GGA-PBEsol run on CoMn2RhZn4 in P4/mmm, 2:2 superlattice finished: N(E) within ~0.4 eV of EF = 0.654 states/eV per atom, spin polarization near the Fermi level = -46.72 %, highest spin magnetic moment among all atomic sites = 3.460 μB, E_MCA (positive: easy axis, negative: easy plane) = 0.019 meV atom⁻¹, magnetocrystalline anisotropy energy density (positive for an easy axis) = 0.236 MJ/m³, orbital moment of the most magnetic element = 0.017 μB
GGA-PBEsol run on ClEuH in P4/nmm finished: ρ = 6.018 g/cm³, average distance from each atom to its closest neighbor = 2.574 Å, cell parameter a = 3.913 Å, c lattice constant = 6.792 Å, average distance between H and its 4 nearest neighbours = 2.389 Å; vs observed: a = 4.07 Å (powder, Guinier X-ray diffraction)
HSE run on CaGa3Li in I-4m2 finished: calculated bandgap energy = 0.0 eV
HISS run on YCd3 in Fm-3m finished: atomic volume = 23 Å3/atom; vs observed: volume 25.45 Å³/atom (diffraction)
r²SCAN run on A15 SnV3 in Pm-3n finished: cell parameter a = 4.935 Å, ρ = 7.502 g/cm³, average distance from each atom to its closest neighbor = 2.540 Å, average distance between V and its 14 nearest neighbours = 2.868 Å; vs observed: a = 4.975 Å (diffraction)
GGA-PBEsol run on CsSbSr in P4/nmm finished: elastic modulus C44 = 4.49 GPa, Poisson's ratio from the Hill-averaged bulk and shear moduli = 0.300, longitudinal acoustic velocity (polycrystalline average) = 2.520 km s⁻¹, S-wave velocity of the polycrystalline material = 1.347 km s⁻¹, Debye temperature from elastic constants = 124.9 K
GGA-PBEsol run on Ni3Ti2 in Cmcm finished: enthalpy of formation = -0.4 eV/atom
r2SCAN+rVV10 run on Sr2FeCuO4 in Amm2, 1 + 1 superlattice (remark: doubtful: it includes the strain energy of another functional's geometry) finished: enthalpy of formation = -2.1 eV/atom
HSE run on Si2Ge2N4SO in Cm, 2 + 2 superlattice finished: ρ = 3.801 g/cm³, average distance from each atom to its closest neighbor = 1.778 Å, cell parameter a = 5.580 Å, lattice parameter b = 9.633 Å, c lattice constant = 9.933 Å, conventional unit-cell parameter β = 90.71 degrees
mBEEF run on chalcopyrite P2SnZn in I-42d (remark: doubtful: it includes the strain energy of another functional's geometry) finished: enthalpy of formation = -0.2 eV/atom; vs observed: formation enthalpy -86.6 kJ/mol
r²SCAN run on Cu2KNaSe2 in P-3m1 finished: elastic modulus C33 = 42.19 GPa, elastic modulus C44 = 16.85 GPa, highest phonon frequency at q = 0 for the cell used in the calculation = 194.3 1/cm, Poisson's ratio from the Hill-averaged bulk and shear moduli = 0.251, longitudinal acoustic velocity (polycrystalline average) = 4.123 km s⁻¹, S-wave velocity of the polycrystalline material = 2.376 km s⁻¹
r²SCAN run on TaV4Zr in F-43m, 1:1 superlattice finished: N(E) within ~0.4 eV of EF = 1.603 states/eV per atom, highest phonon frequency at q = 0 for the cell used in the calculation = 291.0 1/cm